First-principles data

hybrid DFT (HSE06) run on LiAg3Cl4 (I-42m, #121), (100) slab, film 14.5 angstroms in thickness finished: calculated VBM–CBM gap = 3.4 eV
hybrid DFT (HSE06) run on HZO (HfZrO4) (I4_1/amd, #141), (110) slab, film 7.1 angstroms in thickness finished: calculated VBM–CBM gap = 4.8 eV
r2SCAN+D3(BJ) run on PdSeS (P3m1, #156), atomically thin sheet, 1-layer slab finished: calculated VBM–CBM gap = 1.1 eV; vs experiment: bulk PdSeS (PdS2 type): band gap 0.65 eV
SCAN+rVV10 run on YPd2Ge2 (I4/mmm), (100) surface, 8.4 Å film finished: calculated VBM–CBM gap = 0.0 eV
HISS run on Sc3HfC2S2 (P3m1, #156), (11-20) slab, film 6.8 angstroms in thickness finished: calculated VBM–CBM gap = 0.0 eV
DFT (PBEsol) run on LaYAgCu (F-43m), (110) surface, 10.2 Å film finished: calculated VBM–CBM gap = 0.0 eV
hybrid DFT (HSE06) run on Zr6In2N (Fm-3m), (111) surface, 15.4 Å film finished: calculated VBM–CBM gap = 0.0 eV
hybrid DFT (HSE06) run on LaN2 (C2/c, #15) finished: calculated VBM–CBM gap = 0.0 eV
hybrid DFT (HSE06) run on CaP (P-62m) finished: calculated VBM–CBM gap = 1.1 eV
DFT (PBEsol) run on TaFePt2 (I4/mmm, #139) finished: calculated VBM–CBM gap = 0.0 eV
hybrid DFT (HSE06) run on Nb5Te4 (I4/m), (101) surface, 3.4 Å film finished: calculated VBM–CBM gap = 0.0 eV
WC run on Ga4AlSb5 (I-4, #82), (100) slab, film 19.4 angstroms in thickness finished: calculated VBM–CBM gap = 0.7 eV; vs experiment: Al0.2Ga0.8Sb (alloy, F-43m): band gap 0.94 eV (300 K, cast ingot, p-type 8.6e17 to 2.8e18 cm-3, optical)
hybrid DFT (HSE06) run on CsTlF2 (C2/m, #12), (001) slab, film 10.8 angstroms in thickness finished: calculated VBM–CBM gap = 4.9 eV
DFT (PBEsol) run on Sc10SbAs7Se2 (Pm, #6) finished: calculated VBM–CBM gap = 0.0 eV
GAM run on Ni5InSn2 (Cmmm, #65) finished: calculated VBM–CBM gap = 0.0 eV
DFT (LDA) run on Zr4NiGa (I422, #97), (100) slab, film 13.3 angstroms in thickness finished: calculated VBM–CBM gap = 0.0 eV
MS1 run on Ga4Al4AsPSb6 (Cm) finished: calculated VBM–CBM gap = 0.0 eV
hybrid DFT (HSE06) run on Y5Ru4Ni (P4/mmm, #123), (101) slab, film 9.9 angstroms in thickness finished: calculated VBM–CBM gap = 0.0 eV
hybrid DFT (HSE06) run on TiNb2Mo3 (Cmm2, #35), (010) slab, film 9.0 angstroms in thickness finished: calculated VBM–CBM gap = 0.0 eV
HISS run on orthorhombic lanthanum yttrium oxide (Pnma, #62), (100) slab, film 6.0 angstroms in thickness finished: calculated VBM–CBM gap = 4.8 eV
HSE06+D3(BJ) run on Hf2NbSnS8 (P2/m, #10), atomically thin sheet, number of layers: 2 finished: calculated VBM–CBM gap = 0.0 eV
DFT (r2SCAN) run on NbCrN (P4/nmm) finished: calculated VBM–CBM gap = 0.0 eV
hybrid DFT (HSE06) run on VSiSb (P4/nmm), (100) surface, 5.3 Å film finished: calculated VBM–CBM gap = 0.0 eV
DFT (PBEsol) run on Ba4LiAg3Hf2S10 (P1, #1) finished: calculated VBM–CBM gap = 0.7 eV
hybrid DFT (HSE06) run on Ba3MnSb2O6 (P-3m1, #164), (10-10) slab, film 15.0 angstroms in thickness finished: calculated VBM–CBM gap = 0.0 eV
DFT (r2SCAN) run on Cu2VS4 (P-42m, #111) finished: calculated VBM–CBM gap = 0.0 eV
HSE06+D3 run on WMoS2Se2 (C2/m, #12) finished: calculated VBM–CBM gap = 1.5 eV; vs experiment: WMoS2Se2 (alloy, P63/mmc): optical gap 1.74 eV (nanostructure, UV-Vis absorbance)
r2SCAN+rVV10 run on Nb2TiSnS4Se4 (C2/m, #12) finished: calculated VBM–CBM gap = 0.0 eV
hybrid DFT (HSE06) run on VMo4Si3, (101)-oriented slab, approximately 11 Å thick, indexed in the ordered unit cell, with W on the outermost Mo sites finished: calculated VBM–CBM gap = 0.0 eV
hybrid DFT (HSE06) run on WMoSi2 (P4mm, #99), (110) slab, film 13.4 angstroms in thickness finished: calculated VBM–CBM gap = 0.0 eV
DFT (r2SCAN) run on BaAgSi, (11-20)-oriented slab, approximately 11 Å thick, indexed in the ordered unit cell, with Au on the outermost Ag sites finished: calculated VBM–CBM gap = 0.0 eV
HISS run on In2SeS (Imm2, #44), atomically thin sheet, number of layers: 2 finished: calculated VBM–CBM gap = 2.4 eV